DFT (PBEsol) gives SnGeSTe in R3m, rhombohedral a length of lattice vector a of 4.112 angstrom, a lattice parameter c of 20.53 angstrom, a crystal density of 5.815 g/cc, an average nearest-neighbor distance of 2.787 angstrom, a shortest Sn–X distance (X in the first shell) of 2.742 angstrom and a first-shell Sn bond distance (max.) of 2.742 angstrom.
DFT (PBEsol) gives WNbO$_4$ in Cmmm, orthorhombic ((001) plane strained biaxially by +3.6%) a length of lattice vector a of 7.240 angstrom, a unit cell dimension b of 7.293 angstrom, a lattice parameter c of 2.704 angstrom, a crystal density of 7.925 g/cc, an average nearest-neighbor distance of 2.039 angstrom and a shortest W–X distance (X in the first shell) of 2.011 angstrom.
DFT (PBE) predicts that SnGeSi4N8 in Pm (+3% biaxial strain in the (001) plane) has a length of lattice vector a of 8.184 angstrom, a unit cell dimension b of 3.130 angstrom, a lattice parameter c of 7.844 angstrom, a crystal density of 3.995 g/cc, an average nearest-neighbor distance of 1.788 angstrom and a shortest Si–X distance (X in the first shell) of 1.728 angstrom.
rev-vdW-DF2 gives Ga$_2$B$_2$N$_3$As in Pmm2, orthorhombic (8 GPa) a length of lattice vector a of 3.056 angstrom, a unit cell dimension b of 5.879 angstrom, a lattice parameter c of 5.361 angstrom, a crystal density of 4.793 g/cc, an average nearest-neighbor distance of 1.703 angstrom and a shortest N–X distance (X in the first shell) of 1.472 angstrom.
DFT (PBEsol) gives Fe$_2$TiC in Fm$\bar{3}$m, cubic a length of lattice vector a of 5.324 angstrom, a crystal density of 7.550 g/cc and an average nearest-neighbor distance of 2.305 angstrom.
DFT (PBE) gives wurtzite InN in P63mc a length of lattice vector a of 3.581 angstrom, a lattice parameter c of 5.788 angstrom, a crystal density of 6.657 g/cc and an average nearest-neighbor distance of 2.183 angstrom. In experiments on it, a = 3.54, c = 5.71 Å (wurtzite) and the density is 6.89 g/cm³ (298 K, Archimedean displacement).
DFT (PBEsol) gives Ag$_2$NaBr$_2$I in P3m1, trigonal ((11$\bar{2}$0) plane strained biaxially by +2%) a length of lattice vector a of 4.250 angstrom, a lattice parameter c of 10.18 angstrom, a crystal density of 5.600 g/cc, an average nearest-neighbor distance of 2.880 angstrom, a shortest Na–X distance (X in the first shell) of 2.941 angstrom and a first-shell Na bond distance (max.) of 3.245 angstrom.
r2SCAN meta-GGA predicts that InGaO$_3$ in R32, rhombohedral (uniaxially strained by +1.5% along [0001]) has a length of lattice vector a of 5.261 angstrom, a lattice parameter c of 14.14 angstrom, a crystal density of 6.835 g/cc, an average nearest-neighbor distance of 2.035 angstrom, a shortest In–X distance (X in the first shell) of 2.093 angstrom and a first-shell In bond distance (max.) of 2.278 angstrom.
DFT (PBEsol) predicts that MgCd3Zn2S6 in P3m1 has a length of lattice vector a of 3.978 angstrom, a lattice parameter c of 19.71 angstrom, a crystal density of 4.209 g/cc and an average nearest-neighbor distance of 2.410 angstrom.
DFT (PBE) gives Sc2InN3 in P-3m1 (at 3 GPa) a length of lattice vector a of 3.238 angstrom, a lattice parameter c of 7.827 angstrom, a crystal density of 5.764 g/cc, an average nearest-neighbor distance of 2.262 angstrom, a shortest N–X distance (X in the first shell) of 2.243 angstrom and a first-shell N bond distance (max.) of 2.324 angstrom.
r2SCAN meta-GGA predicts that Pt2Mo-type Ni$_2$V (uniaxially strained by +1% along [100]) has a length of lattice vector a of 2.528 angstrom, a unit cell dimension b of 3.502 angstrom, a lattice parameter c of 7.549 angstrom, a crystal density of 8.367 g/cc, an average nearest-neighbor distance of 2.495 angstrom and a shortest Ni–X distance (X in the first shell) of 2.490 angstrom. Experiment gives Ni2V (Immm) a = 2.559, b = 3.549, c = 7.641 Å (diffraction, on the paper's own axes).
DFT (PBEsol) gives wurtzite AlSb ((0001) plane strained biaxially by -1.5%) a length of lattice vector a of 4.284 angstrom, a lattice parameter c of 7.213 angstrom, a crystal density of 4.308 g/cc, an average nearest-neighbor distance of 2.644 angstrom, a shortest Al–X distance (X in the first shell) of 2.644 angstrom and a first-shell Al bond distance (max.) of 2.672 angstrom. In the lab, unstrained AlSb (cubic, F-43m) shows a density of 4.26 g/cm³ (298 K).
DFT (PBEsol) predicts that L11 CuPt in R$\bar{3}$m, rhombohedral has a length of lattice vector a of 2.696 angstrom, a lattice parameter c of 12.77 angstrom, a crystal density of 16.03 g/cc and an average nearest-neighbor distance of 2.637 angstrom. Measurements on it find a = 2.7, c = 12.9 Å (L1_1 (rhombohedral, ordered)). Measurements on CuPt (hongshiite, R-3m) find a density of 15.75 g/cm³.
DFT (PBE) predicts that YAH (AlYO$_3$) ((11$\bar{2}$0) plane strained biaxially by +1.5%) has a length of lattice vector a of 3.503 angstrom, a lattice parameter c of 11.64 angstrom, a crystal density of 4.467 g/cc, an average nearest-neighbor distance of 1.956 angstrom, a shortest O–X distance (X in the first shell) of 1.840 angstrom and a first-shell O bond distance (max.) of 2.042 angstrom. As measured, unstrained AlYO3 ((1,0)-type, P63/mmc) has a = 3.68, c = 10.52 Å. As measured, unstrained AlYO3 (Pnma) has a density of 5.37 g/cm³ (298 K, Ce-activated).
DFT (PBEsol) gives PdHfSi$_4$ in F222, orthorhombic (20 GPa) a length of lattice vector a of 4.724 angstrom, a unit cell dimension b of 7.760 angstrom, a lattice parameter c of 8.777 angstrom, a crystal density of 8.201 g/cc, an average nearest-neighbor distance of 2.530 angstrom and an avg. NN distance at the Hf site (10 neighbors) of 2.628 angstrom.
DFT (PBE) predicts that beta-ZrSi ((010) plane strained biaxially by -1.5%) has a length of lattice vector a of 3.718 angstrom, a unit cell dimension b of 10.02 angstrom, a lattice parameter c of 3.709 angstrom, a crystal density of 5.734 g/cc, an average nearest-neighbor distance of 2.572 angstrom and a shortest Zr–X distance (X in the first shell) of 2.712 angstrom. In the lab, ZrSi (Cmcm) shows a = 3.752, b = 9.9, c = 3.749 Å (powder, Debye-Scherrer X-ray diffraction, on the paper's own axes). In the lab, unstrained ZrSi (B27 orthorhombic, Pnma) shows a density of 5.56 g/cm³.